First-principles data

With DFT (r2SCAN), we obtain for orthorhombic Al2AgAu6 [Fmmm] (remark: doubtful: it includes the strain energy of another functional's geometry) an enthalpy of formation of -0.21 eV/atom.
With r2SCAN+D3(BJ), we obtain for PbRuO3 [P21/m] (at 6 GPa) an orientationally averaged effective hole mass (harmonic average) of 0.460 m_0.
Calculations on PbMgZnSe3 [P3m1] with PET-OMat-S (machine-learned potential) (remark: without LO-TO splitting) yield a highest Γ-point phonon frequency of 285 cm-1.
With rVV10, we obtain for triclinic BiSb3P4S4 [P1] a unit-cell parameter a of 6.134 Å, a cell length b of 7.380 Å, a c-axis lattice parameter of 8.175 Å, a volumetric mass density of 4.207 g/cm3 and an average nearest-neighbor distance ⟨dNN⟩ of 2.307 Å.
With HISS, we obtain for rhombohedral Ni3CoMgO8 [R-3m] a volume per atom of 9.9 A^3/atom.
With DFT (PBEsol), we obtain for rhombohedral AgK2Cs3Sb2 [R-3m] a computed lowest direct bandgap of 1.443 eV.
Calculations on triclinic C8H22N2O20 [P-1] (at p = 4.5 GPa) with rVV10 yield a volume per atom of 7.4 A^3/atom. As measured, C8H22N2O20 (P-1) at ambient pressure has a volume of 8.80 Å³/atom (100 K, diffraction).
Calculations on orthorhombic Na2Se [Cmcm] (lattice fixed to that of Ag2Se) with DFT-LDA yield a computed VBM–CBM gap of 1.50 eV.
With DFT (r2SCAN), we obtain for cubic SnO2 [Fd-3m] a volume per atom of 14.9 A^3/atom. In the lab, SnO2 (P42/mnm) shows a volume of 11.92 Å³/atom (diffraction).
Calculations on rhombohedral Al2GaC [R-3m] with HISS yield a mean density of states in a window of roughly ±0.2 eV centred on EF of 0.096 states/eV per atom.
With r2SCAN+rVV10, we obtain for ScGaAlN3 [P3m1] an enthalpy of formation of -1.32 eV/atom.
Calculations on cubic Hf4BN3 [Pm-3m] with AM05 yield an enthalpy of formation of -1.78 eV/atom.
With BEEF-vdW, we obtain for triclinic C12H4I4Se2S4 [P-1] (at p = 4 GPa) a volume per atom of 16.0 A^3/atom.
Calculations on defect chalcopyrite Al2CdSe4 ((001) plane strained biaxially by +1.6%) with SevenNet-0+D3(BJ) (machine-learned potential) yield an E_strain of 1.628 meV per atom and a mean in-plane stress (negative in compression) of 0.630 GPa.
Calculations on triclinic C4Cl4S3 [P-1] ((001) plane strained biaxially by +1.5%) with HSE06+D3 yield a computed lowest direct bandgap of 3.349 eV, an E_strain of 0.211 meV per atom and a mean in-plane stress (negative in compression) of 0.190 GPa.
With PET-OMAD-S (machine-learned potential), we obtain for rhombohedral CdPb3S2Se2 [R3m] an enthalpy of formation of -0.52 eV/atom.
Calculations on tetragonal AlScK2F4Cl4 [I4/mmm] with DFT (r2SCAN) yield an enthalpy of formation of -3.04 eV/atom.
Calculations on CsZnP [P-6m2] (-1.6% uniaxial strain along [1-100]) with hybrid DFT (HSE06) yield a unit-cell parameter a of 4.084 Å, a c-axis lattice parameter of 5.833 Å, a volumetric mass density of 4.472 g/cm3, an average nearest-neighbor distance ⟨dNN⟩ of 2.818 Å, a shortest Cs–X distance (X in the first shell) of 3.739 Å and a distance from Cs to its farthest first-shell neighbor of 4.148 Å.
Calculations on monoclinic Ir2MoCr [P2/m] with PET-OMat-S (machine-learned potential) yield a frequency of the lowest Γ-point optical mode (negative values denote imaginary frequencies) of 90.28 cm-1.
Calculations on hexagonal ScPO4 [P6_222] (lattice fixed to that of AlPO4) with DD-RSH-CAM yield a computed lowest direct bandgap of 9.661 eV.
With mTASK, we obtain for SrPbCl6 [R-3m] (on the lattice of SrPtCl6) an average electron effective mass of 0.21 m_0.
Calculations on orthorhombic SnBrCl [Cmmm] with GLLB-SC yield an average electron effective mass of 0.33 m_0.
Calculations on orthorhombic Mn2BaNP [Cmcm] with DFT (PBEsol) (remark: not the ground state) yield a mean density of states in a window of roughly ±0.2 eV centred on EF of 0.764 states/eV per atom, a spin polarisation in the vicinity of the Fermi level of -25.37 %, a largest local magnetic moment (spin contribution) of 1.322 Bohr magnetons, a magnetocrystalline anisotropy energy (positive for an easy axis) of -0.011 meV per atom, a magnetocrystalline anisotropy energy density (positive for an easy axis) of -0.116 MJ/m³ and an orbital part of the moment on the most strongly magnetic element of 0.030 Bohr magnetons.
Calculations on C4H6O2 [Fdd2] (at 8 GPa) with r2SCAN+D3(BJ) yield a volume per atom of 6.9 A^3/atom.
Calculations on orthorhombic Rb2SiSb2 [Ibam] with SevenNet-0+D3(BJ) (machine-learned potential) yield an enthalpy of formation of -0.32 eV/atom.
With DFT (PBEsol), we obtain for triclinic ordered LiIn0.5Al0.5Se0.75S1.25 [P1] a distance from Al to its farthest first-shell neighbor of 2.398 Å.
With DFT (r2SCAN), we obtain for hexagonal CuTi6Te2 [P-62m] a volumetric mass density of 6.351 g/cm3, an average nearest-neighbor distance ⟨dNN⟩ of 2.659 Å, a unit-cell parameter a of 7.110 Å, a c-axis lattice parameter of 3.619 Å and an average first-shell bond length around the Ti site of 2.940 Å.
Calculations on monoclinic Mn2Ti7 [C2/m] with vdW-DF-C09 yield a mean density of states in a window of roughly ±0.2 eV centred on EF of 1.046 states/eV per atom.
With hybrid DFT (HSE06), we obtain for monoclinic Ir6Ru2Cr [C2/m] ((001) plane strained biaxially by +0.8%) a computed VBM–CBM gap of 0.00 eV.
With DFT (r2SCAN), we obtain for tetragonal SnFeMg [P4/nmm] (parallel spin configuration) a net magnetization of 0.82 μ_B/atom.
Calculations on monoclinic Sn2Au3Ni3 [Pm] with DFT-LDA (remark: doubtful: it includes the strain energy of another functional's geometry) yield an enthalpy of formation of -0.06 eV/atom.
With HSEsol+SOC, we obtain for tetragonal Rh3P2 [P-4m2] a computed VBM–CBM gap of 0.00 eV.